Simulation summary

## CuAlCr4S8 (I-4m2)
PBEsol results
remark: doubtful: the moment doesn't fit the electron count, so bands are partly filled on this k-mesh
largest spin moment on one atom: 2.885 μB
experiment: CuAlCr4S8 (orthorhombic distorted breathing pyrochlore, Imm2): ordered moment = 2.2 μB (for Cr, 2 K, powder neutron diffraction)

## WVS₃Se (P3m1, No. 156)
HSE06 results
largest spin moment on one atom: 1.044 μB

## CrF₃ (R3̄c, No. 167)
LAK results
largest spin moment on one atom: 2.851 μB
experiment: ordered moment = 3 μB (rhombohedral VF3 type, for Cr, neutron diffraction)

## CoFe (R-3m), (11-20) surface, 6.2 Å film
PBEsol results
largest spin moment on one atom: 2.889 μB

## K2ReI6 (Fm-3m)
PBE results
largest spin moment on one atom: 2.174 μB

## ReWS₃Se (P3m1, No. 156)
HSE06 results
largest spin moment on one atom: 0.662 μB

## TiVO₄(100) (Cmmm, No. 65), slab thickness = 12.8 Å
LDA results
remark: doubtful: differences from other cells or methods may come from unequal k-meshes, smearings or other settings
largest spin moment on one atom: 0.637 μB

## AuBe5-type ZrNi₅
AM05 results
largest spin moment on one atom: 0.172 μB

## Cs₂CuF₆ (Fm3̄m, No. 225)
r2SCAN results
largest spin moment on one atom: 0.572 μB

## LiNbO3-type MnTiO₃
LDA results
largest spin moment on one atom: 4.431 μB
experiment: ordered moment = 3.9 μB (for Mn, at 2 K, by neutron diffraction)

## CrN (I4/mmm, No. 139)
HSEsol results
largest spin moment on one atom: 2.383 μB
experiment: CrN (orthorhombic, Pnma): ordered moment = 2.4 μB (for Cr)

## LiGdSe₂(112̄0) (R3̄m, No. 166), slab thickness = 6.1 Å
PBEsol results
largest spin moment on one atom: 6.894 μB

## Sc₄InN₅ (R3̄m, No. 166), neutral Sc vacancy defect (site 2 of 2), simulation box of 30 atoms
PBEsol results
largest spin moment on one atom: 0.083 μB

## double perovskite Ba₂MgReO₆
WC results
largest spin moment on one atom: 0.217 μB

## VSnS₂Se₂ (Pm, No. 6), 2D sheet, thickness of 2 layers
PBE+D3(BJ) results
remark: doubtful
largest spin moment on one atom: 0.925 μB

## Ba4FeNiO8 (Pc)
HSE03 results
largest spin moment on one atom: 2.943 μB

## Al₃V₃N₈ (R3, No. 146), Al-site Sn, substituted fraction x = 1/6
rSCAN results
largest spin moment on one atom: 0.253 μB

## Pb₂ZrTiO₆ (I4mm, No. 107), Zr-site vanadium, substituted fraction x = 1/4
PBEsol results
remark: doubtful
largest spin moment on one atom: 0.871 μB

## cubic SrTiO₃, neutral Sr vacancy defect, simulation box of 40 atoms
RPBE results
largest spin moment on one atom: 0.000 μB

## ilmenite-type MnGeO₃
vdW-DF-C09 results
largest spin moment on one atom: 4.465 μB
experiment: ordered moment = 4.6 μB (for Mn, at 4.2 K, by neutron diffraction, on a powder)

## Na₂FeCoF₆ (C2/m, No. 12)
AM05 results
largest spin moment on one atom: 3.693 μB

## Li₂H₂SeO₅ (P2₁, No. 4), Li-site Hg (site 1 of 2), 12.5% Hg substitution
PBEsol results
remark: doubtful
largest spin moment on one atom: 0.197 μB

## ZnSnSe₂ (Pm, No. 6), Sn-site Sb, substituted fraction x = 1/8
PBEsol results
largest spin moment on one atom: 0.188 μB

## H4CoO2Cl2 (C2/m)
PBEsol results
largest spin moment on one atom: 2.518 μB
experiment: ordered moment = 3.3 μB (single crystal, for Co, neutron diffraction)

## Ag2SiTeO6 (R3), Bi substituting for Si, 1 in 4
LDA results
largest spin moment on one atom: 0.113 μB

## Rb₃Mn₂Cl₇ (I4/mmm, No. 139), Cl-site O (site 3 of 3), 14.3% O substitution
PBE results
remark: doubtful
largest spin moment on one atom: 3.433 μB

## HfSiC₂, (112̄0) surface slab, around 10 Å in thickness, indices relative to the ordered structure's axes, outermost Hf exchanged for V
vdW-DF-cx results
largest spin moment on one atom: 0.811 μB

## rutile-type MnF₂
r²SCAN+rVV10 results
largest spin moment on one atom: 4.199 μB
experiment: ordered moment = 5 μB (rutile, for Mn)

## PbSnF₄ (C222₁, No. 20), Sn-site In, substituted fraction x = 1/4
LDA results
largest spin moment on one atom: 0.749 μB

## RuCo5 (C2/m), (100) surface, 6.1 Å film
PBEsol results
largest spin moment on one atom: 1.754 μB

## ZnNi2O4 (I41/a)
HSE06 results
largest spin moment on one atom: 0.915 μB

## K₄IrO₄(100) (I4/m, No. 87), slab thickness = 15.6 Å
PW91 results
largest spin moment on one atom: 1.570 μB